Simulation summary

r²SCAN predicts that Al1 Gd2 Rh3 [R-3m, #166] (under 7.5 GPa pressure) has a mean atomic volume of 17.1 Å³/atom.

HSE03 predicts that Ca3 Ge1 O1 [Imma, #74] (+2% [100] uniaxial strain, lateral dimensions fixed) has a calculated direct band gap of 0.438 eV. As measured, Ca3 Ge1 O1 (Imma) has an optical gap of 0.8 eV (from a Tauc plot for a direct gap, at room temperature, by diffuse reflectance, on a pressed powder).

PBEsol predicts that Al3 Co1 Ge2 Sc3 [P-62m, #189] has an electronic DOS in a window of about ±0.2 eV centered on the Fermi energy of 0.335 states/eV per atom, a Voigt–Reuss–Hill shear modulus of 85.42 GPa, a modulus of elasticity (Hill average) of 203.4 GPa, an elastic stiffness coefficient c11 of 206.8 GPa, an elastic stiffness coefficient c12 of 52.40 GPa and an elastic stiffness coefficient c13 of 66.47 GPa.

r²SCAN predicts that Cu1 In1 Pd1 Zr1 [F-43m, #216] has an electronic DOS in a window of about ±0.4 eV centered on the Fermi energy of 0.403 states/eV per atom.

r2SCAN+rVV10 predicts that C6H4BCl3N2Se [C2/m] has a mean atomic volume of 14.0 Å³/atom. In experiments on it, the volume is 14.43 Å³/atom (296 K, diffraction).

PET-OMat-S (machine-learned potential) predicts that Mg4 S4 Se1 Zn1 [P1, #1] has a formation energy from the elements of -1.26 eV per atom.

r²SCAN gives Ag2ZnSiS2Te2 [Fmm2] a mean atomic volume of 25.2 Å³/atom.

HSE06 gives Al1 Cu3 Pt4 [I4/mmm, #139] (biaxial ε∥ = +2%, (001) plane) an electronic DOS in a window of about ±0.2 eV centered on the Fermi energy of 0.248 states/eV per atom.

HSE06 gives Ga5Sb3As2 [C2] a photon energy at which the absorption coefficient reaches 10 μm⁻¹ of 2.106 eV, a R at 589 nm of 41.30 %, a real part of the complex refractive index at 589 nm of 4.547, an Im(ñ) at 589 nm of 0.464, a real part of the complex refractive index at 193 nm of 1.120 and an Im(ñ) at 193 nm of 2.756.

r²SCAN gives SrYKSe3 [Cmcm] (remark: doubtful: the cell's symmetry or starting geometry may have kept it from a lower structure) a calculated bandgap of 2.42 eV.

GLLB-SC gives Cl2 O2 Se1 [Fdd2, #43] (under 2 GPa pressure) an electron effective mass m* of 0.75 m_0.

PBEsol+U+SOC predicts that Li3 O4 U1 [I4/mmm, #139] has a magnetization M of 0.10 μ_B/atom.

RPA@PBEsol predicts that Ir3NiGa2 [P-3m1] (remark: doubtful: it includes the strain energy of another functional's geometry) has a formation energy from the elements of -0.29 eV per atom.

LDA predicts that Al1 Ga4 N6 P1 [R3, #146] (using the Ga4AlBN6 cell parameters) has a calculated direct band gap of 1.738 eV.

r2SCAN+D4 predicts that C20H16Br2 [P-1] (at 6 GPa) (remark: doubtful: the cell isn't fully relaxed) has a hole effective mass (harmonic mean over directions) of 1.734 m_0.

PBEsol gives C4 Mo1 Nb3 Ti2 [P3m1, #156] an a of 3.074 angstrom, a cell length c of 15.19 angstrom, a ρ of 6.924 g/cc and an average nearest-neighbor distance ⟨dNN⟩ of 2.125 angstrom.

PBEsol gives Nb2Ir3Zn [P4/mmm] (on the lattice of Mn2Ir3Zn) an electronic DOS in a window of about ±0.2 eV centered on the Fermi energy of 0.705 states/eV per atom.

HSE06 predicts that LiKPb2Cl6 [R3] (on the lattice of LiAgPb2Cl6) has a calculated bandgap of 4.40 eV.

PBEsol gives As1 Ca2 Cd1 Sb1 [Cmc21, #36] a hole effective mass (harmonic mean over directions) of 0.269 m_0.

HSE06 predicts that Cl4 H2 Si2 [P21/c, #14] (remark: doubtful) has a hole effective mass (harmonic mean over directions) of 6.310 m_0.

r²SCAN gives Li1 Pd2 Pt1 [P4/mmm, #123] (using the MgPtPd2 cell parameters) an elastic stiffness coefficient c13 of 93.48 GPa, an elastic stiffness coefficient c33 of 156.3 GPa, an elastic stiffness coefficient c44 of 63.50 GPa, a Poisson's ratio νH in the Hill approximation of 0.319, an aggregate compressional wave velocity VP of 3.835 km/s and a polycrystalline shear wave velocity of 1.977 km/s.

PET-MAD-S 1.6 (machine-learned potential) gives SnHgZn2S4 [I-42m] (-3% biaxial strain in the (001) plane, other dimensions held) a total energy per atom referenced to zero strain of 16.14 meV per atom and a mean in-plane normal stress in the tension-positive convention of -3.767 GPa.

PET-OMat-S (machine-learned potential) gives Al1 Cr3 Y2 [R-3m, #166] a bulk modulus B0 of 63 GPa.

r²SCAN gives Ag1 Lu1 O2 [P63/mmc, #194] (+3.38% shear deformation between [0001] and [1-100]) (remark: doubtful) a hole effective mass (harmonic mean over directions) of 1.379 m_0.